## Li3Cl2I(110) surface (space group I4/mmm), 11.0 Å film
PBE0@PBE results
theoretical Eg^dir: 6.602 eV

## SnGeSe4 (space group C2/m), sheet, 1 layer
PBE+D3(BJ) results
average nearest-neighbor distance: 2.612 angstrom
thickness d from the bottommost to the topmost atom: 3.151 angstrom
lattice parameter along the a axis: 3.716 angstrom
b-axis lattice constant: 6.438 angstrom

## In2Ga2As3N (space group Fmm2)
revPBE results
remark: doubtful: it includes the strain energy of another functional's geometry
E_mix (ref. InGaAs2 and InGaN2, both P-4m2): 98.74 meV atom⁻¹

## Cd2TeSe (space group P-4m2), V_Te^{×}, 32-atom cell
r²SCAN results
mean radial shift ⟨Δr⟩ of the defect's first neighbours (negative if inward): -0.140 angstrom
maximum host-atom displacement Δr_max: 0.852 angstrom

## ZnGeTe3 (space group Pm)
PET-OMAD-S (machine-learned potential) results
enthalpy of formation: -0.07 eV per atom

## SiO2(010) surface (space group Cc), 8.7 Å film
r²SCAN results
specific surface energy: 1.95 J/m^2
observed: SiO2 (amorphous): mean surface energy 0.26 J/m² (296 K, total surface energy (enthalpy), heat of solution)

## fluorite-type Al2Cu (space group Fm-3m)
WC results
density of states within about 0.4 eV of the Fermi energy: 0.277 states/eV per atom

## TiTaRu2(110) surface (space group Fm-3m), 4.4 Å film
GGA-PBE results
average nearest-neighbor distance: 2.561 angstrom
z_max − z_min of the slab's atomic positions: 2.180 angstrom
minimum nearest-neighbour distance: 2.559 angstrom

## PdSeS (space group P21/c)
GGA-PBEsol results
lattice parameter along the a axis: 7.299 angstrom
b-axis lattice constant: 5.615 angstrom
cell length c: 5.730 angstrom

## Au2PbP2 (space group Cmcm)
r2SCAN+rVV10 results
density of states within about 0.4 eV of the Fermi energy: 0.311 states/eV per atom

## HfFeSi (space group Pnma)
GGA-PBEsol results
density of states within about 0.4 eV of the Fermi energy: 0.538 states/eV per atom

## α-TeI (space group P-1)
PBE+D3(BJ) results
mean atomic volume: 37.5 A^3/atom
observed: volume 38.41 Å³/atom (diffraction)

## TiMo2CrB4 (space group Amm2), N_i^{×}, 24-atom cell, from the pure elements
PET-OMat-S (machine-learned potential) results
defect formation energy: 1.94 eV

## HfPtSi (space group F-43m), V_Pt^{×}, 24-atom cell
PBE0 results
theoretical widest band gap in the vicinity of the Fermi level: 1.537 eV
theoretical highest occupied to lowest unoccupied eigenvalue gap: 1.537 eV

## WMoSe4 (space group P-6m2), neutral Se-on-Mo antisite, 24-atom cell, from the pure elements
PBE+D3(BJ) results
defect formation energy: 5.09 eV

## W2MoC3 (space group P-6m2), Mo_W^{×}, 24-atom cell, from the pure elements
LAK results
remark: doubtful: it includes the strain energy of another functional's geometry
defect formation energy: -0.01 eV

## C49 TiSi2 (space group Cmcm)
LDA results
density of states within about 0.4 eV of the Fermi energy: 0.280 states/eV per atom

## GeSi14C (space group P3m1), V_Si^{×} (site 6 of 14), 48-atom cell
r²SCAN results
density of states within about 0.4 eV of the Fermi energy: 0.130 states/eV per atom

## YIn2Cu3O6 (space group C2/m)
GGA-PBEsol results
minimum nearest-neighbour distance: 1.815 angstrom

## MgLa6Al (space group P4/mmm)
GGA-PBE results
density of states within about 0.4 eV of the Fermi energy: 1.224 states/eV per atom

## In2GaAlN4 (space group Pm)
PET-OMAD-S (machine-learned potential) results
bulk modulus: 158 GPa

## ScTaS6 (space group Pm)
LDA results
VRH shear modulus G: 32.19 GPa
polycrystalline Young's modulus (Hill): 81.04 GPa
νH: 0.259

## K4IrO4(100) surface (space group I4/m), 7.8 Å film
GGA-PBEsol results
electron affinity χ: 1.44 eV

## Ta2Nb3N5(010) surface (space group Amm2), 22.2 Å film
WC results
density of states within about 0.2 eV of the Fermi energy: 0.263 states/eV per atom